Computed values

PET-OMAD-S (machine-learned potential) predicts that ZrGeO4 (I4_1/a, #88) (-0.8% biaxial strain in the (100) plane) has a cell volume per atom of 10.3 Å³ per atom. As measured, unstrained ZrGeO4 (I41/a) has a volume of 10.41 Å³/atom (diffraction).